Calculations on the (100) face of ordered Zr$_{0.5}$Ti$_{0.5}$O$_{2}$ (space group #31) (7.8 Å film) with DFT (PBEsol) yield a theoretical smallest direct gap of 3.862 eV. In the lab, bulk Zr0.5Ti0.5O2 (alloy, Pbcn) shows a band gap of 3.65 eV (diffuse reflectance at room temperature).
Calculations on Sn4GeSeTe4 (space group R3m) with hybrid DFT (HSE06) yield a theoretical smallest direct gap of 0.604 eV.
With DFT (LDA), we obtain for the (010) face of YKC$_{4}$ (space group #12) (3.9 Å film) a theoretical smallest direct gap of 3.012 eV.
Calculations on a (11-20) surface slab of AlYO$_{3}$ (about 11 Å thick (on the ordered crystal's own axes), with Se for the outermost O) with HSE06@PBE yield a theoretical smallest direct gap of 3.878 eV.
Calculations on the (11-20) face of SnHgN$_{2}$ (space group #160) (7.1 Å film) with DFT (PBEsol) yield a theoretical smallest direct gap of 0.521 eV.
With PBE+D3, we obtain for the (0001) face of alpha-quartz SiO$_{2}$ (space group #152) (9.1 Å film) a theoretical smallest direct gap of 3.750 eV. As measured, bulk SiO2 (P42/mnm) has an optical gap of 8.75 eV (single crystal, 290 K, optical absorption threshold).
With hybrid DFT (HSE06), we obtain for the (100) face of tetragonal GeO$_{2}$ (11.1 Å film) a theoretical smallest direct gap of 3.856 eV. In the lab, bulk GeO2 (rutile, P42/mnm) shows a band gap of 4.68 eV.
Calculations on the (001) face of Ag$_{2}$CO$_{3}$ (space group #11) (4.9 Å film) with HSE06@PBE yield a theoretical smallest direct gap of 3.304 eV.
Calculations on the (100) face of Al$_{4}$N$_{3}$F$_{3}$ (space group #5) (16.4 Å film) with HSE06@PBE yield a theoretical smallest direct gap of 2.959 eV.
Calculations on the (100) face of In$_{2}$Te$_{5}$ (space group #87) (12.0 Å film) with DFT (r2SCAN) yield a theoretical smallest direct gap of 1.313 eV.
Calculations on the (100) surface of YNbO4 (space group P21) (5.2 Å film) with PBE0@PBE yield a theoretical smallest direct gap of 5.391 eV. In experiments on YNbO4 (C2/c), the optical gap is 4.4 eV (at an unstated temperature, from Tauc plots of transmittance, on a single crystal).
Calculations on the (110) face of SnTiS$_{4}$ (space group #74) (12.5 Å film) with DFT (r2SCAN) yield a theoretical smallest direct gap of 0.825 eV.
With HSE06@PBE, we obtain for a (110) surface slab of LiI (about 11 Å thick) a theoretical smallest direct gap of 4.470 eV.
Calculations on the (100) face of TaAlO$_{4}$ (space group #12) (11.6 Å film) with HSE06@PBE yield a theoretical smallest direct gap of 5.914 eV.
With hybrid DFT (HSE06), we obtain for the (001) face of InYN$_{2}$ (space group #141) (11.6 Å film) (remark: doubtful: the step to a band edge, which was taken from another method's bands, may not hold here) a theoretical smallest direct gap of 1.161 eV.
Calculations on a freestanding sheet of 4H-SnSe$_{2}$ (space group #186) (3 layers) with HSE06@PBE yield a theoretical smallest direct gap of 1.364 eV. When bulk SnSe2 (CdI2 type, P-3m1) is measured, the smallest direct gap is 1.62 eV (single crystal, 300 K, forbidden direct transitions, optical absorption edge).